Computed values

Compound; Space group; Functional; Remark; E_f [eV atom⁻¹]; expt.
AuCuAl2Se4; I-4; SevenNet-l3i5 (machine-learned potential); -; -0.54; -
Zn3HgSSeTe2; Cm; HSE; -; -0.61; -
Ga2Al2P3Sb; R3m; r²SCAN; -; -0.45; -
NaBiF4; P4/mmm; SevenNet-l3i5 (machine-learned potential); -; -2.64; -
InGa5Se5S; Cm; r2SCAN+D4; doubtful: it includes the strain energy of another functional's geometry; -0.69; -
B4P3N; Imm2; RPA@r2SCAN; -; -0.17; -
Y2C; P-3m1; RPA@r2SCAN; -; -0.41; -
MnCo2Al; Fm-3m; TM; -; -0.40; MnCo2Al (alloy, Pm-3m): formation enthalpy = -0.2861 eV/atom (298 K, high-temperature direct synthesis calorimetry)